Sr5Ga2Ge [I4/mcm] by r²SCAN (remark: the magnetic order is undecided) -> maximum local magnetic moment 0.07 μ_B, spontaneous magnetization 0.06 T, absolute value of the spin polarization at EF 62 %
ZnSiO3 [Pnma] by r2SCAN+rVV10 -> K0 118 GPa [experiment: ZnSiO3 (ilmenite): bulk modulus 216 GPa (K' assumed 4, static compression XRD)]
ZnSc2Se4 [Fd-3m] by HSE06 -> calculated min. direct gap 0.99 eV [experiment: band gap 1.35 eV (powder, diffuse reflectance)]
Ca2Be2As2S [R-3m] by G₀W₀@r2SCAN (with r2SCAN's spin-orbit coupling added) -> calculated Eg^dir (G0W0+SOC) 3.24 eV, calculated G₀W₀+SOC gap difference Eg(direct) − Eg(fundamental) 1.34 eV
Mn8AlSi15O40 [P1] by r2SCAN+U -> calculated density 4.07 g cm⁻³, energy relative to competing phases 84 meV per atom
Al3C [R-3m] by r²SCAN -> formation energy -0.01 eV/atom
In2SbTe [R3m] by r2SCAN+rVV10 -> atomic volume 34.8 Å^3/atom
Bi4O7 [P-1] by HSE06 -> calculated min. direct gap 2.53 eV, calculated band gap with SOC 2.34 eV, calculated density 9.12 g cm⁻³, energy relative to competing phases 4 meV per atom [experiment: band gap 1.82 eV (powder, UV-vis diffuse reflectance)]